According to GGA-PBEsol, β-BiFeO3 [Pnma] (remark: not the ground state; doubtful) has an average volume per atom of 11 Å³ per atom. In experiments on BiFeO3 (R3c), the volume is 12.47 Å³/atom (295 K, diffraction).
At the GGA-PBEsol level, a P substitutional on C (P_C) (next to 3 Ta and 3 Ti) in Ti2TaAlC2 [No. 164] (1 of 16 replaced) shows a density of electronic states g(E) within roughly 0.4 eV on either side of the Fermi level of 0.344 states/eV per atom.
According to r²SCAN, a sheet of NbMo3S4Se4 [No. 8] (1-layer) has a calculated band gap E_g of 0.0 eV.
According to HSE, DyAgCu4 [No. 216] has a maximum local spin moment of 4.563 Bohr magnetons.
According to HSE06+D3(BJ), In4Ga4SSe7 [No. 1] has a calculated largest energy gap near the Fermi level of 1.428 eV and a calculated energy of the lowest unoccupied state relative to the highest occupied state of 1.428 eV.
According to PET-MAD-S 1.6 (machine-learned potential), BeCdHgTe3 [No. 8] (remark: without LO-TO splitting) has a highest Γ-point phonon frequency of 426 cm^-1.
At the SOGGA level, a neutral O monovacancy (V_O) (next to 1 Cu and 1 La) in BaLaCuO4 [No. 107] (35-atom supercell) shows a density of electronic states g(E) within roughly 0.4 eV on either side of the Fermi level of 0.305 states/eV per atom.
At the r²SCAN level, F substituting for N in rock-salt YN [Fm-3m] (3.7% F) shows a cell parameter a of 4.894 angstrom, an avg. dopant–NN distance (6 neighbors) of 2.566 angstrom and a change in cell volume per atom of -0.100 %.
According to r²SCAN, the (010) surface of MnTiVS4 [Cm] (8.1 Å film) has a net spin moment of 1.0 Bohr magnetons per atom.
According to HSE, Co substituting for Al in B2 PdAl [Pm-3m] (1 in 16) has a density of electronic states g(E) within roughly 0.4 eV on either side of the Fermi level of 0.268 states/eV per atom, a spin polarization P close to the Fermi level of -0.59 % and a maximum local spin moment of 2.100 Bohr magnetons.
According to HSE, a Br substitutional on Cl (Br_Cl) in CuH3NCl [No. 199] (1 of 8 replaced) has a calculated largest energy gap near the Fermi level of 3.568 eV and a calculated energy of the lowest unoccupied state relative to the highest occupied state of 3.568 eV.
At the r²SCAN level, B1 aluminum phosphide shows a cell parameter a of 5.043 angstrom, a calculated density of 3.001 g cm⁻³, a mean distance to the closest neighbouring atom of 2.522 angstrom and an average distance from P to its 6 nearest neighbors of 2.522 angstrom. When AlP (cubic, F-43m) is measured, the density is 2.4 g/cm³ (300 K).
According to rev-vdW-DF2, a neutral Pt-on-Se antisite (site 3 of 5) in Pt4SSe5Te2 [P1] (24-atom cell) has a density of electronic states g(E) within roughly 0.4 eV on either side of the Fermi level of 0.247 states/eV per atom.
According to HISS, a (010) slab of MgCdZnTe3 [No. 44] (8.9 Å thick film) has a calculated band gap E_g of 3.0 eV.
According to HSE, a P substitutional on O (P_O) in Ba3SiO [No. 74] (1 of 6 replaced) has a substitutional energy of 4.4 eV.
At the DFT-LDA level, Sr2CoPtO6 [No. 87] shows a calculated band gap E_g of 0.0 eV.
At the DFT-LDA level, a Br substitutional on O (Br_O) (site 2 of 2) in Ca3WO6 (tricalcium tungstate) [No. 148] (1 of 24 replaced) (remark: doubtful: it includes the strain energy of another functional's geometry) shows a substitutional energy of 3.8 eV.
According to GGA-PBEsol, a (100) slab of ScRuPtSn [No. 119] (10.7 Å thick film) has a density of electronic states g(E) within roughly 0.2 eV on either side of the Fermi level of 0.522 states/eV per atom.
According to PET-MAD-S 1.6 (machine-learned potential), Ba4MgIn [No. 123] has a compression modulus of 13 GPa.
At the vdW-DF2 level, a Zr substitutional on Hf (Zr_Hf) in HfNb2P [No. 63] (1 of 6 replaced) shows a density of electronic states g(E) within roughly 0.4 eV on either side of the Fermi level of 0.546 states/eV per atom.
At the HSE level, a neutral Ni monovacancy (V_Ni) (11-fold site) in Ni6HfGe4 [No. 187] (33-atom supercell) shows a density of electronic states g(E) within roughly 0.4 eV on either side of the Fermi level of 0.359 states/eV per atom.
At the HSEsol+SOC level, SrRhZn [Pnma] shows a density of electronic states g(E) within roughly 0.4 eV on either side of the Fermi level of 0.364 states/eV per atom.
At the GGA-PBEsol level, MgCdSe2 [P-4m2] shows a CBM effective mass of 0.13 mₑ.
At the r²SCAN level, a (101) slab of Ga6Sn [No. 125] (4.7 Å thick film) shows a work function φ of 4.4 eV.